GW (G0W0@r²SCAN) run on LuOCl (Pmmn) finished: theoretical electronic band gap = 7.3 eV
r²SCAN run on LaCu2O4 (C2/c) finished: largest altermagnetic splitting between spin-up and spin-down bands = 0.20 eV, mean altermagnetic band splitting = 0.042 eV, energy by which the lowest altermagnetic ordering is favored over its best non-AM competitor = 0.3 meV per magnetic atom
r²SCAN run on TiNbC2 (R-3m) finished: ΔHf = -0.8 eV atom⁻¹
r²SCAN run on TcMnAs (P4/nmm) finished: maximum local moment m_max = 3.85 μ_B, magnetization = 0.00 T, Fermi-level spin polarization magnitude = 0.0 %, energy change from FM to the most stable non-FM ordering = -93 meV per magnetic atom
r²SCAN+rVV10 run on LiCaAs (Pnma) finished: cell volume per atom = 24 Å³ per atom
r²SCAN run on Y2Be2O5 (C2/c) finished: theoretical electronic band gap = 5.0 eV
r²SCAN+rVV10 run on Ba2Cu3O4Br2 (C2/m) finished: cell volume per atom = 22 Å³ per atom; vs experimental value: Ba2Cu3O4Br2 (I4/mmm): volume = 20.31 Å³/atom (diffraction)
r²SCAN+rVV10 run on Pd(CN)2 (Fdd2) finished: magnetization M = 0.0 μB per atom
a learned potential, on a structure that the potential relaxed and DFT didn't run on CsC8P (P2_1/m) finished: equilibrium volume V0 from ML force field relaxation only (no DFT relaxation) = 15.32 Å³ per atom, MLIP formation energy (MLIP-relaxed structure, no DFT relaxation) = -0.014 eV atom⁻¹, MLP-predicted formation energy with respect to competing phases for a structure relaxed by the MLP only, without DFT = 100 meV atom⁻¹
r²SCAN+D4 run on C3H7O3Br (P1) finished: cell volume per atom = 11 Å³ per atom
HSE06+D3 run on TlNdSe2 (R-3m) finished: cell volume per atom = 29 Å³ per atom
r²SCAN run on BaCu5Ge3 (Cmcm) finished: calculated density = 7.30 g/cm3, ΔE vs. competing phases = 25 meV atom⁻¹, E_coh = 3.89 eV atom⁻¹, density of states at the Fermi level = 0.33 per eV per atom
r²SCAN run on NpTc2 (R-3m) finished: theoretical electronic band gap = 0.0 eV
r²SCAN+rVV10 run on KAuSe (Cmcm) finished: theoretical electronic band gap = 2.2 eV
r²SCAN+U run on Ni3AsO6 (P2/m) finished: magnetization M = 0.1 μB per atom
r²SCAN run on Cs2LaNpO6 (Fm-3m) finished: magnetization M = 0.0 μB per atom
r²SCAN run on LiNdS2 (R-3m) finished: calculated density = 4.03 g/cm3, ΔE vs. competing phases = 17 meV atom⁻¹
r²SCAN run on EuCrO2 (P4/mmm) finished: ΔHf = -2.6 eV atom⁻¹
PBE run on Hf2Cr3Fe (R-3m) finished: bulk modulus K = 187 GPa
r²SCAN+U run on FeS2O6F2 (C2) finished: cell volume per atom = 13 Å³ per atom
r²SCAN+rVV10 run on BiBeCl5 (Pbcm) finished: cell volume per atom = 27 Å³ per atom
r²SCAN run on PtRh2O4 (Pmn2_1) finished: calculated density = 9.54 g/cm3, ΔE vs. competing phases = 180 meV atom⁻¹, E_coh = 4.63 eV atom⁻¹, density of states at the Fermi level = 0.34 per eV per atom
HSE06 run on Be2PdS3 (P-4m2) finished: theoretical electronic band gap = 1.4 eV
the Bethe-Salpeter equation (on r²SCAN's bands) run on Cs2TlAlF6 (Fm-3m), gap: G0W0 finished: Eb^BSE (lowest singlet exciton) = 1.764 eV, energy offset ΔE of the lowest optically bright exciton from the lowest singlet state = 0.000 meV, total oscillator strength f_tot of the first bright exciton = 10.80 per nm³, polarization-maximized oscillator strength of the lowest bright excitonic transition = 10.8 per nm³, exciton singlet–triplet splitting = 1466.5 meV
PBE run on CuO (I4/mmm) finished: maximum local moment m_max = 0.35 μ_B, magnetization = 0.00 T, Fermi-level spin polarization magnitude = 0.0 %, energy change from FM to the most stable non-FM ordering = -11 meV per magnetic atom; vs experimental value: CuO (C2/c): ordered moment = 0.65 μB (for Cu)
r²SCAN run on Mo5GeB2H (I4/mcm) finished: G-modulus = 113 GPa, Young's modulus = 296 GPa
r²SCAN+rVV10 run on NiAuO2 (P6_3/mmc) finished: magnetization M = 0.2 μB per atom
PBE run on Cs3GdBr2Cl4 (C2/c) finished: cell volume per atom = 47 Å³ per atom
DD-r²SCANH with spin-orbit coupling run on La2Be2TiO7 (P-421m) finished: lowest direct band-to-band transition energy minus band gap in DD-r2SCANH = 0.02 eV
r²SCAN+rVV10 run on MnCrS2 (Pmc21) finished: cell volume per atom = 20 Å³ per atom
r²SCAN run on Sr2FeRhO6 (I4/m) finished: calculated density = 5.96 g/cm3, ΔE vs. competing phases = 17 meV atom⁻¹, E_coh = 5.12 eV atom⁻¹, density of states at the Fermi level = 0.38 per eV per atom
PBE run on NaGaH4 (Cmcm) finished: calculated density = 1.96 g/cm3, ΔE vs. competing phases = -19 meV atom⁻¹, E_coh = 2.23 eV atom⁻¹